ZrAl2CaO6 (R32) by MACE-MPA-0+D3(BJ) (machine-learned potential) -> volume per atom 9.9 Å3/atom
GeSSe (P1) by PET-OMat-S+D3(BJ) (machine-learned potential) -> B0 22 GPa
CuNaClI (R3m), 2 GPa by LDA -> computed smallest valence-to-conduction band gap at the same k-point 1.747 eV
Na6InAuS4 (R-3) by PBE (remark: doubtful) -> hole effective mass mh* harmonically averaged over directions 1.080 m₀
rock-salt ScN, +2% biaxial strain parallel to (001), zero out-of-plane strain by PBE (remark: without LO-TO splitting) -> highest-frequency Γ mode without LO–TO splitting 286 cm^-1 [experimental value: ScN (Fm-3m): highest zone-centre phonon = 340.7 cm⁻¹ (film, spectroscopic ellipsometry)]
NbTa2N3 (P3) by PBEsol (remark: doubtful: the average over energy may be far from the value at the Fermi level itself, and can even change the other way) -> DOS near EF (about ±0.4 eV) 0.122 states/eV per atom
β-InSe (P6_3/mmc) by PBE+D4 (remark: without LO-TO splitting) -> highest-frequency Γ mode without LO–TO splitting 226 cm^-1 [experimental value: highest zone-centre phonon = 227 cm⁻¹ (micro-Raman at room temperature)]
Cu2PtCo (Pmmm), with the lattice vectors of CoPtNi2 by PBEsol -> magnetic moment per atom 0.50 μ_B/atom
AgSnN (P63mc) by r2SCAN -> DOS near EF (about ±0.2 eV) 0.030 states/eV per atom
wurtzite AlAs (P6_3mc) by LDA -> polycrystalline shear modulus in the Voigt-Reuss-Hill approximation 38.99 GPa, polycrystalline Young's modulus (Hill) 99.77 GPa, energy per atom referenced to the P63/mmc structure -177.6 meV/atom [experimental value: AlAs (F-43m): shear modulus = 42.4 GPa, Young's modulus = 116 GPa]
chalcopyrite GaAgSe2 by PET-OMat-S (machine-learned potential) -> B0 50 GPa [experimental value: bulk modulus = 54.8 GPa (chalcopyrite)]
Ir4SiPd (P-6m2) by r2SCAN (remark: doubtful: it includes the strain energy of another functional's geometry) -> formation energy from the elements 0.10 eV per atom
TaMg2ScS6 (Fm-3m) by PET-OMAD-S (machine-learned potential) (remark: without LO-TO splitting) -> highest-frequency Γ mode without LO–TO splitting 490 cm^-1
cubic ReO3 (Pm-3m), +1% biaxial strain in the (110) plane by PET-OMat-S (machine-learned potential) -> lowest Γ-point phonon frequency excluding acoustic modes (imaginary reported as negative) 323.3 cm^-1
GeSb2Te4, 2D sheet, +2% in-plane biaxial strain by HSE06 (remark: doubtful) -> ionization potential 4.95 eV
SnGeBi2Te5 (R3m) by rev-vdW-DF2 -> cell parameter a 4.350 angstrom, unit-cell edge length c 54.58 angstrom, calculated density 6.948 g/cm3, mean nearest-neighbour (NN) spacing 3.027 angstrom, min. Te–1NN distance 2.864 angstrom, longest center-to-vertex distance in the Te coordination polyhedron 3.414 angstrom
Nb2WMoO8 (Pmmm) by PET-OMat-S (machine-learned potential) (remark: doubtful: it relaxed to a cell whose proportions differ from the given one's by over 8%) -> volume per atom 12.4 Å3/atom
InTaO4 (I41/amd) by GLLB-SC -> computed smallest valence-to-conduction band gap at the same k-point 5.129 eV
Al2GaInN4 (Cm), biaxially strained by +2% in the (001) plane by PBE -> hole effective mass mh* harmonically averaged over directions 0.511 m₀, energy difference ΔE with respect to the unstrained lattice 8.952 meV/atom, mean biaxial stress (tension positive) 5.691 GPa
V2NiMg2O8 (Cmce) by PBE+U -> volume per atom 11.4 Å3/atom
Mn2LiNaS4 (Pm) by PBEsol (remark: doubtful: it includes the strain energy of another functional's geometry) -> formation energy from the elements -0.58 eV per atom
CdSiSeTe2, 2D sheet, uniaxial ΔL/L0 = -0.5% along the in-plane direction orthogonal to a shortest lattice vector by WC (remark: doubtful) -> DOS near EF (about ±0.2 eV) 0.371 states/eV per atom
Ti2ZrHfO8 (Pm), biaxially strained by +2% in the (001) plane by PBE -> longest center-to-vertex distance in the O coordination polyhedron 2.180 angstrom, ε⊥ (normal to the (001) plane) -2.319 %
SnZrSSe3 (P3m1) by HSE06@PBE -> computed smallest valence-to-conduction band gap at the same k-point 1.802 eV
In2AsBi (P-4m2), with the lattice vectors of In2AsSb by PBEsol -> mean nearest-neighbour (NN) spacing 2.869 angstrom, average Bi-site bond length (10 nearest neighbors) 3.193 angstrom
AlGaO3 (R3c), biaxially strained by -3% in the (0001) plane by GW (G₀W₀@PBE) -> computed energy band gap 6.25 eV [experimental value: AlGaO3 (alloy, R-3c): band gap = 6.45 eV (film, XPS energy-loss onset)]
Al6P5As (P-4m2) by r2SCAN+D3(BJ) -> computed smallest valence-to-conduction band gap at the same k-point 1.835 eV
GeSn2N4 (P2_1/m), under uniaxial strain of -2% in the [001] direction by PBEsol -> volume per atom 15.0 Å3/atom
SnAuAg (I4/mmm), under uniaxial strain of -1.5% in the [110] direction by PBEsol (remark: doubtful) -> energy difference ΔE with respect to the unstrained lattice 1.318 meV/atom
SnGeSe4 (P2/m), +2% uniaxial strain along [001] by PBE+D3(BJ) -> volume per atom 23.9 Å3/atom
CdTi4P4S (I4/mmm), at 8 GPa by MACE-MPA-0 (machine-learned potential) -> volume per atom 17.3 Å3/atom
ZrTi2Pb3O9 (P4/mmm) by PBE0 (remark: doubtful: the step to a band edge, which was taken from another method's bands, may not hold here) -> computed energy band gap 3.61 eV